Computed values

1. ZrTi2N (Cmmm): r²SCAN average volume per atom 15.1 Å³/atom
2. NaTa6Ni30Cu6Te6 (Cmmm): r2SCAN+rVV10 average volume per atom 14.6 Å³/atom
3. Zn7Ge(SH)12Cl2F2 (P1): r²SCAN average volume per atom 18.4 Å³/atom
4. Nb12InSi4C6Bi (P-6): r²SCAN average volume per atom 14.7 Å³/atom
5. Cs2Ir5O10 (P-1): r²SCAN average volume per atom 17.2 Å³/atom
6. Cu2Ta4O11 (C2/c): HSE average volume per atom 12.3 Å³/atom
7. FeRh3Zn2 (P-3m1): r²SCAN average volume per atom 13.3 Å³/atom
8. InSb31O48 (P1): r2SCANh average volume per atom 17.0 Å³/atom
9. CaPm30N30S (R-3): r²SCAN average volume per atom 16.8 Å³/atom
10. PbHg2Sc3Hf3N5 (P3m1): GGA-PBEsol average volume per atom 14.8 Å³/atom
11. low-temperature monoclinic BiPO4: r²SCAN average volume per atom 12.4 Å³/atom; vs measured: BiPO4 (P21/m): volume 13.44 Å³/atom (diffraction)
12. YMoB4 (Pbam): r2SCAN+rVV10 average volume per atom 10.5 Å³/atom; vs measured: volume 10.51 Å³/atom (diffraction)
13. Li3VO4 (I-43m): r2SCAN+U average volume per atom 8.3 Å³/atom; vs measured: Li3VO4 (Pmn21): volume 10.65 Å³/atom (diffraction)
14. Ni5PtZn2 (I4/mmm): BEEF-vdW average volume per atom 12.5 Å³/atom
15. Mg3AlTe4 (P2/m): r²SCAN average volume per atom 33.7 Å³/atom
16. Mg2Ir3Te6 (P-31m): GGA-PBEsol average volume per atom 23.4 Å³/atom
17. Y6AgBi2 (P-62m): r²SCAN average volume per atom 29.3 Å³/atom
18. Ta2S (P4/mmm): r2SCAN+rVV10 average volume per atom 17.0 Å³/atom; vs measured: Ta2S (Pbcm): volume 17.35 Å³/atom (diffraction)
19. Er8Os5Cu3 (Pm-3m): r²SCAN average volume per atom 19.1 Å³/atom
20. BaZrSn (P4/nmm): r2SCAN+rVV10 average volume per atom 33.1 Å³/atom
21. Tb5SiSe4 (I4/m): r²SCAN average volume per atom 24.3 Å³/atom
22. ordered Hf0.5Ti0.5O2 (P2_1/c): r²SCAN average volume per atom 10.7 Å³/atom
23. HfTi2O6 (Pm), non-spin-polarized: r²SCAN average volume per atom 11.4 Å³/atom
24. Cs7SbTe2 (P2_1/m): r2SCAN+rVV10 average volume per atom 53.6 Å³/atom